With rev-vdW-DF2, we obtain for Pb4SSe2Te (Pm) a mean atomic volume of 30.2 Å^3/atom.
With HSE06 hybrid DFT, we obtain for In₃PAsSb (Imm2) a calculated lowest direct band-gap energy E_dir of 0.499 eV.
Calculations on CaFe2TiO6 (R3) with PBE+U (remark: doubtful) yield a m_e* of 8.42 m₀.
With PET-MAD-S 1.6 (machine-learned potential), we obtain for In₃AlNSb₃ (R3m) (under biaxial strain of +2.4% in the (0001) plane, other dimensions fixed) a strain energy E_s of 12.88 meV per atom and an average in-plane stress (tensile positive) of 2.946 GPa.
In experiments on PbSe (Fm-3m), the volume is 28.45 Å³/atom (120 K, diffraction). Calculations on rock-salt PbSe (Fm-3m) with DFT-LDA yield a mean atomic volume of 27.5 Å^3/atom.
Calculations on ScTe₂Sb₃Se (R3m) with PBE+D3(BJ) yield a formation enthalpy of -0.25 eV atom⁻¹.
With HSE06 hybrid DFT, we obtain for In3GaP2As2 (P-4m2) (+3% shear strain between [100] and [001]) (remark: doubtful: the step to a band edge, which was taken from another method's bands, may not hold here) a calculated lowest direct band-gap energy E_dir of 0.497 eV.
Calculations on hcp Rh (P6₃/mmc) (uniaxially strained by -0.5% along [0001]) with PET-OMAD-S (machine-learned potential) yield a strain energy E_s of 0.320 meV per atom and an applied uniaxial stress (σ > 0 for tension) of -1.535 GPa.
Calculations on ordered AlSb₀.₇₅P₀.₂₅ (P-43m) (uniaxially strained by +3% along [111]) with DFT (PBEsol) yield a unit-cell parameter a of 6.024 angstrom, a ρ of 3.833 g/cc, a mean distance to the closest neighbouring atom of 2.528 angstrom, a shortest bond length from Al to its first coordination sphere of 2.446 angstrom, a distance from Al to its farthest first-shell neighbor of 2.691 angstrom and a mean lateral strain ε_lat of -0.630 %.
Calculations on CdSnPSb (R3m) with PBE+D3(BJ) yield a shear modulus (VRH average) of 17.80 GPa, a VRH Young's modulus of 47.12 GPa, an elastic stiffness coefficient c11 of 83.99 GPa, an elastic stiffness coefficient c12 of 38.06 GPa, an elastic stiffness coefficient c13 of 20.40 GPa and an elastic stiffness coefficient c33 of 77.72 GPa.
Calculations on ordered In₀.₅Ga₀.₅Sb₀.₅As₀.₅ (R3m) with revPBE yield a mean atomic volume of 30.7 Å^3/atom.
With DFT-LDA, we obtain for MoSn₂Se₆ (molybdenum tin selenide) (R-3) (lattice parameters set to MoSn₂S₆ values) a calculated bandgap of 0.00 eV.
In the lab, ZnIn2S4 (layered hexagonal) shows a density of 4.38 g/cm³. Calculations on ZnIn₂S₄ (zinc indium sulfide) (Aem2) with r2SCAN meta-GGA yield a ρ of 4.158 g/cc, a mean distance to the closest neighbouring atom of 2.399 angstrom, a unit-cell parameter a of 7.770 angstrom, a b-axis length of 7.787 angstrom and a lattice parameter c of 11.18 angstrom.
Calculations on 4H-Ge (-1.5% (0001) biaxial strain) with DFT (PBEsol) yield a lowest optical phonon frequency at Γ (imaginary shown as negative) of 46.27 cm⁻¹.
With DFT (PBEsol), we obtain for GeO₂ (Pccn) a m_e* of 0.40 m₀.
Calculations on NbP (niobium phosphide) (Pnma) (lattice parameters set to WP values) with DFT (PBE) yield a density of states within about 0.2 eV of the Fermi energy of 0.344 states/eV per atom.